Calculated properties

Compound & Space group & measured & Functional & Mean atomic volume [A^3/atom] \\
\hline
Sn3Si5 & P-43m & - & GFN1-xTB (tight binding) & 26 \\
TiSnSiO6 & P1 & - & MACE-MPA-0 (machine-learned potential) & 17 \\
wurtzite gallium(III) arsenide & - & GaAs (F-43m): volume = 22.59 Å³/atom (diffraction) & DFT (PBEsol) & 23 \\
GaIn2AlN4 & Pm & - & PET-MAD-S 1.6 (machine-learned potential) & 13 \\
SnGeSi2O8 & Pm & - & PBEsol+D3(BJ) & 9 \\
Be2Zn4TeS2Se3 & Cm & - & DFT (PBEsol) & 20 \\
MoW3Se3S3Te2 & Pm & - & PBE+D3(BJ) & 20 \\
TaTi & Cmmm & - & DFT (PBEsol) & 17 \\
spinel Rh2MgO4 & - & volume = 11.08 Å³/atom (diffraction) & DFT (PBEsol) & 11 \\
Al2In3P5 & R3m & - & DFT (PBE) & 24 \\
Zn7Hg2S3Te6 & Cm & - & r2SCAN meta-GGA & 27 \\
PbSb2O6-type strontium metaantimonate & P-31m & volume = 14.35 Å³/atom (294 K, diffraction) & MACE-MPA-0 (machine-learned potential) & 15 \\
AlIn3P4 & Cm & - & SevenNet-l3i5 (machine-learned potential) & 25 \\
Cu5Mg3 & C222 & - & PET-OMAD-S (machine-learned potential) & 14 \\
beta-lithium gallium oxide & - & volume = 10.75 Å³/atom (diffraction) & SevenNet-0 (machine-learned potential) & 11 \\
Sn4SeS3 & Pm-3m & - & PET-OMat-S (machine-learned potential) & 26 \\